Simulation summary

Formula & Symmetry & System & lab value & Theory & Remark & Computed energy gap [eV] \\
\hline
orthorhombic titanium nickel phosphide Ti$_4$Ni$_2$P$_3$ (010) & Amm2 & t$_{film}$ = 21.4 Å & - & HSEsol & - & 0.00 \\
tetragonal Ag1 As1 Li2 S4 & I-42m & - & - & vdW-DF-C09 & - & 1.11 \\
Sc8Al3InSe4 & R-3m & - & - & PBEsol & - & 0.00 \\
Ru4CuAl5 & - & (110) film, about 9 Å thick ({310} on the underlying cubic axes), with Pt for the outermost Ru & - & HSE12s & - & 0.00 \\
rhombohedral strontium tantalum oxide Sr$_3$Ta$_2$O$_8$ & R-3m & - & - & GW (G0W0@HSE06) & - & 6.37 \\
orthorhombic cadmium zinc selenide Cd$_2$ZnSe$_3$ (010) & Imm2 & t$_{film}$ = 12.6 Å & bulk Cd2ZnSe3 (alloy, P63mc): band gap = 1.99 eV (295 K, photoluminescence) & HSE12 & - & 2.42 \\
tetragonal scandium niobium silicide ScNb$_2$Si$_2$ & P4/mbm & - & - & HSE06 & - & 0.00 \\
NiCuAl2 & R3m & (11-20) surface, 5.5 Å film & - & HSE06 & - & 0.00 \\
PbZrF6 & Cmme & (110) surface, 12.5 Å film & - & r²SCAN+rVV10 & - & 5.79 \\
tetragonal intermetallic CrIr$_2$Rh (100) & I-4m2 & t$_{film}$ = 7.5 Å & - & r2SCAN & - & 0.00 \\
monoclinic titanium tin tantalum sulfide TiSn$_2$TaS$_8$ & P2/m & - & - & SOGGA & - & 0.00 \\
trigonal strontium yttrium platinum phosphide SrYPt$_2$P$_2$ (11-20) & P-3m1 & t$_{film}$ = 8.2 Å & - & HSE06 & - & 0.00 \\
hexagonal aluminum silicide Al$_5$Si & P-62m & - & - & r2SCAN & - & 0.00 \\
monoclinic Sb6 Se1 Te8 & C2/m & - & - & HSE06+D3 & - & 0.36 \\
orthorhombic potassium palladium telluride K$_2$Pd$_3$Te$_4$ & Fmmm & - & - & HISS & - & 0.89 \\
triclinic Ba1 Cu2 Sb2 Se6 (010) & P-1 & t$_{film}$ = 6.8 Å & - & r2SCAN & - & 0.75 \\
monoclinic S3 Sb1 Y1 & P2$_1$/m & - & - & HSE06 & - & 1.39 \\
monoclinic Al1 Ga4 P4 Sb1 (010) & Cm & t$_{film}$ = 5.9 Å & - & HSE06 & - & 0.91 \\
SrCa2Al & - & (110) film, about 8 Å thick (on the ordered crystal's own axes), with Y for the outermost Ca & - & PBEsol & - & 0.00 \\
cubic yttrium aluminum oxide Y$_6$Al$_2$O (111) & Fm-3m & t$_{film}$ = 16.4 Å & - & PBEsol & - & 0.00 \\
orthorhombic intermetallic Nb$_3$Ru (010) & Immm & t$_{film}$ = 9.0 Å & - & HSE06 & - & 0.00 \\
tetragonal intermetallic PdCu$_2$ (001) & I4/mmm & t$_{film}$ = 4.5 Å & - & HSE06 & - & 0.00 \\
ZnMoO4 & P2/c & (001) surface, 7.3 Å film & bulk ZnMoO4 (wolframite, P2/c): band gap = 3.22 eV & TASK & - & 3.07 \\
trigonal indium manganese vanadium fluoride InMnVF$_6$ (11-20) & P312 & t$_{film}$ = 8.2 Å & - & HSE06 & doubtful: the cells may differ in a second way, such as a distortion that only some of them made, so their differences needn't come from the stated change & 3.07 \\